crystal; space group; case; method; remark; result; lab value
CoIrAl2; Pmma; -; DFT (PBE); -; mean density of states in a window of roughly ±0.2 eV centred on EF 0.401 states/eV per atom; -
GaAs; P63/mmc; -; revPBE+D3(BJ); -; volume 18.6 Å³ per atom; GaAs (F-43m): volume = 22.59 Å³/atom (diffraction)
AlGaP2; P3m1; +2% biaxial strain in the (0001) plane; DFT (PBE); -; average electron effective mass 0.14 m_0; -
Ge5Sn7; Pmm2; -; DFT (r2SCAN); doubtful: it includes the strain energy of another functional's geometry; ΔHf 0.05 eV per atom; -
Ni5Pd; P-3m1; -; DFT (PBEsol); -; net magnetization 0.58 μ_B/atom; -
HfZrO4; P-4m2; +1.6% uniaxial strain along [110]; DFT (PBE); -; "⟨ε∞⟩ 5.268; polarization-averaged long-wavelength refractive index 2.295"; -
TaMoN2; P-6; -; DFT (PBE); -; ΔHf -0.97 eV per atom; -
TaNb5N6; Pmm2; -1% uniaxial strain along [100]; DFT (PBE); -; volume 10.8 Å³ per atom; -
Ba2TiRuO6; Fm-3m; started as I4/m; DFT (PBE); -; ΔHf -2.44 eV per atom; -
ScGaN2; P3m1; -; DFT-LDA; -; average electron effective mass 0.21 m_0; -
VMo2GeSi5; Cm; -; DFT (PBEsol); -; volume 13.3 Å³ per atom; -
Al3In2P3Sb2; Cm; -; DFT (PBEsol); -; average P-site bond length (4 nearest neighbors) 2.491 angstrom; -